TaSbO5 in I4mm by DFT-r2SCAN (remark: doubtful: it includes the strain energy of another functional's geometry) => E_f -2.08 eV per atom
1T-SnSe2 in P-3m1, +0.75% uniaxial strain along [11-20] by PBE+D3(BJ) => V/N 25.7 Å³ per atom; vs expt.: unstrained SnSe2 (P-3m1): volume = 25.73 Å³/atom (diffraction)
monoclinic CsHSO4 by DFT-PBEsol => V/N 16.2 Å³ per atom; vs expt.: volume = 16.34 Å³/atom (diffraction)
intermetallic MgPb in Pmma, +3% biaxial strain in the (001) plane by EAM (force field) (remark: doubtful: it relaxed to a cell whose proportions differ from the given one's by over 8%) => lowest zone-center optical phonon frequency (negative if imaginary) 36.68 1/cm
ordered TiPtGe0.5Si0.5 in P-4m2 by PET-OMat-S (machine-learned potential) => lowest zone-center optical phonon frequency (negative if imaginary) 105.8 1/cm
InGa2AlAs4 in Cm by DFT (LDA) => average nearest-neighbor distance at the 4-coordinate As site 2.481 angstrom
In2Ga3AlN6 in Cm, +1.2% biaxial strain in the (100) plane by DFT-PBE => V/N 13.1 Å³ per atom
ordered Si0.5Ge0.5 in Cm, +1.5% uniaxial strain along [100] by HSE06@PBE (remark: doubtful: the step to a band edge, which was taken from another method's bands, may not hold here) => calculated Eg 0.80 eV; vs expt.: Si0.5Ge0.5 (alloy, amorphous): optical gap = 1.45 eV (film, hydrogenated a-Si,Ge:H, about 50 at.% Ge, glow discharge, Tauc plot)
SiO2 in C2, -3% uniaxial strain along [010], other dimensions held by non-SCC DFTB (tight binding) => E_strained − E_unstrained 4.769 meV atom⁻¹, uniaxial stress (+ tensile, − compressive) -3.123 GPa
ordered Cd0.2Hg0.8S in P3m1 by DFT-PBEsol (remark: doubtful) => E_f -0.26 eV per atom
bct Sn in I4/mmm by DFT-PBEsol => density of states within about 0.2 eV of the Fermi energy 0.555 states/eV per atom, average electron speed at the Fermi level 15.14 10⁵ m/s
tin cadmium oxide (SnCdO2) in P4mm by HSE06@PBE => calculated Eg 1.13 eV
niobium tungsten molybdenum silicide (NbW2MoSi8) in P2/m, +1% biaxial strain in the (010) plane by DFT (LDA) => density of states within about 0.4 eV of the Fermi energy 0.215 states/eV per atom, average in-plane stress (σxx + σyy)/2 (tensile > 0) 4.206 GPa
Ge7C in P3m1 by DFT-PBEsol => lattice constant a 3.833 angstrom, c 25.34 angstrom, mass density 5.361 g/cc, mean nearest-neighbour distance 2.284 angstrom, shortest center-to-vertex distance in the C coordination polyhedron 1.991 angstrom, longest C bond length in the first coordination shell 2.016 angstrom
magnesium zinc oxide (MgZn5O6) in R3 by MACE-MPA-0+D3(BJ) (machine-learned potential) => E_f -1.79 eV per atom
strontium zirconium tantalum oxide (Sr2ZrTaO6) in P4/mmm by SevenNet-0 (machine-learned potential) => B0 160 GPa